Crystal; Symmetry; Case; Theory; Volume [Å³ per atom]; measured
NiAl4Ge; P4/mmm; -; r2SCAN; 17; -
boron monoselenide (BSe); R-3m; under biaxial strain of +1.6% in the (0001) plane; r2SCAN+D3(BJ); 17; -
AgAuMg2; Fm-3m; I4/mmm starting geometry; PBEsol; 17; -
Zn2YGe; P4/mmm; under biaxial strain of +0.8% in the (001) plane; AM05; 18; -
V3Ta2WC3; P3m1; -; HSE06; 12; -
CSi3; P-6m2; under biaxial strain of +2.25% in the (0001) plane; HSE06; 15; -
L12 AlCu3; Pm-3m; -; HSE06; 12; -
Zn2Cd2MgO5; Imm2; -; PET-OMat-S (machine-learned potential); 14; -
metallic silver (Ag); -; under biaxial strain of -0.75% in the (110) plane; SCC-DFTB (tight binding); 19; unstrained Ag (Fm-3m): volume = 17.06 Å³/atom (diffraction)
silver sesquioxide (Ag2O3); Fdd2; +3% [001] uniaxial strain; vdW-DF2; 14; unstrained Ag2O3 (Fdd2): volume = 12.36 Å³/atom (diffraction)
Cu2CdHfSe2Te2; Fmm2; +0.5% biaxial strain in the (001) plane; SevenNet-0 (machine-learned potential); 28; -
Ni2La2ON3; Fmmm; -; r2SCAN; 13; -